We ran PET-OMAD-S (machine-learned potential) on In3P2Sb in P3m1, no. 156 and found that its single-crystal elastic constant C44 is 22.77 GPa, its Poisson's ratio from the Hill-averaged bulk and shear moduli is 0.303, its empirically estimated Vickers hardness is 3.661 GPa, its longitudinal sound velocity v_l (polycrystalline) is 4.074 km s⁻¹, its polycrystalline transverse sound velocity is 2.164 km s⁻¹ and its Θ_D (elastic) is 236.4 K. When GaBP2 in R3m is calculated with PET-OMAD-S (machine-learned potential), the single-crystal elastic constant C44 is 58.93 GPa. When α-H2Mg is calculated with PET-MAD-S 1.6 (machine-learned potential), the single-crystal elastic constant C44 is 39.63 GPa, the Poisson's ratio from the Hill-averaged bulk and shear moduli is 0.221, the longitudinal sound velocity v_l (polycrystalline) is 8.221 km s⁻¹, the polycrystalline transverse sound velocity is 4.920 km s⁻¹ and the Θ_D (elastic) is 752.5 K. We ran MACE-MPA-0 (machine-learned potential) on B2NP in P-4m2, no. 115 (remark: doubtful: it relaxed to a cell whose proportions differ from the given one's by over 8%) and found that its single-crystal elastic constant C44 is 133.8 GPa, its Poisson's ratio from the Hill-averaged bulk and shear moduli is 0.272, its empirically estimated Vickers hardness is 13.50 GPa, its longitudinal sound velocity v_l (polycrystalline) is 9.544 km s⁻¹, its polycrystalline transverse sound velocity is 5.339 km s⁻¹ and its Θ_D (elastic) is 856.6 K. When HfN (Fm-3m) is measured, the C44 is 150 GPa (rock salt), the Poisson's ratio is 0.25 (cubic) and the Debye temperature is 291 K (NaCl type, 298 K, diffraction, X-ray Debye-Waller factors). We ran DFT (LDA) on delta-HfN and found that its single-crystal elastic constant C44 is 131.2 GPa, its Poisson's ratio from the Hill-averaged bulk and shear moduli is 0.255, its longitudinal sound velocity v_l (polycrystalline) is 6.189 km s⁻¹, its polycrystalline transverse sound velocity is 3.550 km s⁻¹ and its Θ_D (elastic) is 525.7 K. In the lab, unstrained AsNb (Weyl semimetal phase, I41md) shows a Debye temperature of 450 K (single crystal, calorimetric, thermal relaxation calorimetry). We ran DFT-PBEsol on AsNb in I41md, no. 109 (fixed NbP cell) and found that its single-crystal elastic constant C44 is 86.94 GPa, its Poisson's ratio from the Hill-averaged bulk and shear moduli is 0.321, its longitudinal sound velocity v_l (polycrystalline) is 6.794 km s⁻¹, its polycrystalline transverse sound velocity is 3.490 km s⁻¹ and its Θ_D (elastic) is 466.3 K. We ran PET-OMAD-S (machine-learned potential) on AsCd2H in P4/mmm, no. 123 and found that its single-crystal elastic constant C44 is 22.11 GPa and its Poisson's ratio from the Hill-averaged bulk and shear moduli is 0.348. We ran PET-OMat-S (machine-learned potential) on CoPt3Si10Ti in R3m, no. 160 and found that its single-crystal elastic constant C44 is 28.92 GPa, its Poisson's ratio from the Hill-averaged bulk and shear moduli is 0.364, its longitudinal sound velocity v_l (polycrystalline) is 5.172 km s⁻¹, its polycrystalline transverse sound velocity is 2.391 km s⁻¹ and its Θ_D (elastic) is 320.2 K.